Computed values

ordered SnS₁.₇₅Se₀.₂₅ in R3m; MACE-MPA-0+D3(BJ) (machine-learned potential) (remark: without LO-TO splitting); highest-frequency Γ mode without LO–TO splitting 326 cm^-1
ordered Mg₀.₅Zn₀.₅S₀.₅Se₀.₅ in P3m1; MACE-MPA-0 (machine-learned potential) (remark: without LO-TO splitting); highest-frequency Γ mode without LO–TO splitting 328 cm^-1
SrCaScIrO₆ in F-43m; MACE-MPA-0 (machine-learned potential) (remark: without LO-TO splitting); highest-frequency Γ mode without LO–TO splitting 796 cm^-1
NaLaTi₂O₆ in I-42m, under biaxial strain of +2.4% in the (001) plane; GGA-PBEsol (remark: without LO-TO splitting); highest-frequency Γ mode without LO–TO splitting 804 cm^-1
InCuS in Cmme; GGA-PBE (remark: without LO-TO splitting); highest-frequency Γ mode without LO–TO splitting 398 cm^-1
InTe in P6₃/mmc, under biaxial strain of -3.6% in the (0001) plane; PBE+D3 (remark: without LO-TO splitting); highest-frequency Γ mode without LO–TO splitting 215 cm^-1
Ag₃Bi in Pm-3m; PET-OMAD-S (machine-learned potential) (remark: without LO-TO splitting); highest-frequency Γ mode without LO–TO splitting 126 cm^-1
Li4BN2Cl in P4/mmm; PET-OMat-S (machine-learned potential) (remark: without LO-TO splitting); highest-frequency Γ mode without LO–TO splitting 1653 cm^-1
Fe₄CoPtNi₂ in P4/mmm; EAM (force field) (remark: doubtful: it relaxed to a cell whose proportions differ from the given one's by over 8%; without LO-TO splitting); highest-frequency Γ mode without LO–TO splitting 315 cm^-1
CdHgSeTe in R3m, at 3 GPa; DFT-LDA (remark: without LO-TO splitting); highest-frequency Γ mode without LO–TO splitting 185 cm^-1
zincblende Si₀.₅Ge₀.₅, under biaxial strain of +2.4% in the (110) plane, other dimensions fixed; GFN1-xTB (tight binding) (remark: without LO-TO splitting); highest-frequency Γ mode without LO–TO splitting 309 cm^-1; vs measured: Si0.5Ge0.5 (diamond-type random alloy, Fd-3m): highest zone-centre phonon 490 cm⁻¹ (film, 300 K, Raman scattering)
B1 BaSe, under 1.5 GPa; LAK (remark: without LO-TO splitting); highest-frequency Γ mode without LO–TO splitting 114 cm^-1; vs measured: BaSe (Fm-3m) at ambient pressure: highest zone-centre phonon 100 cm⁻¹ (infrared reflection TO mode)
ordered Ga₀.₅Al₀.₅P in P-4m2, under biaxial strain of +0.5% in the (001) plane; GGA-PBE (remark: without LO-TO splitting); highest-frequency Γ mode without LO–TO splitting 421 cm^-1
W₂Mo in Fmmm; PET-MAD-S 1.6 (machine-learned potential) (remark: without LO-TO splitting); highest-frequency Γ mode without LO–TO splitting 200 cm^-1
ScVNi₂ in P4/mmm; SevenNet-l3i5 (machine-learned potential) (remark: without LO-TO splitting); highest-frequency Γ mode without LO–TO splitting 273 cm^-1
HfSnSi4Ge6 in C222; SevenNet-l3i5 (machine-learned potential) (remark: without LO-TO splitting); highest-frequency Γ mode without LO–TO splitting 368 cm^-1
RuCoAl2 in P4/mmm; GGA-PBEsol (remark: without LO-TO splitting); highest-frequency Γ mode without LO–TO splitting 387 cm^-1
Li₂CrO₄ in Cmcm; MACE-MPA-0 (machine-learned potential) (remark: without LO-TO splitting); highest-frequency Γ mode without LO–TO splitting 915 cm^-1
rocksalt KF, under biaxial strain of +2.4% in the (001) plane, other dimensions fixed; MACE-MPA-0 (machine-learned potential) (remark: without LO-TO splitting); highest-frequency Γ mode without LO–TO splitting 168 cm^-1; vs measured: unstrained KF (Fm-3m): highest zone-centre phonon 185.8 cm⁻¹
CuAu-ordered In₀.₅Ga₀.₅Sb in P-4m2, under biaxial strain of +2% in the (001) plane, other dimensions fixed; GGA-PBEsol (remark: without LO-TO splitting); highest-frequency Γ mode without LO–TO splitting 185 cm^-1
CrOCl, 2D sheet; PBE+U (remark: without LO-TO splitting); highest-frequency Γ mode without LO–TO splitting 595 cm^-1
YScO₃ in I4/mcm; MACE-MPA-0 (machine-learned potential) (remark: without LO-TO splitting); highest-frequency Γ mode without LO–TO splitting 789 cm^-1
GeSi₂ in C2/m, under biaxial strain of +3% in the (001) plane; GGA-PBEsol (remark: without LO-TO splitting); highest-frequency Γ mode without LO–TO splitting 473 cm^-1
HgZnSSe in R3m; GGA-PBE (remark: without LO-TO splitting); highest-frequency Γ mode without LO–TO splitting 278 cm^-1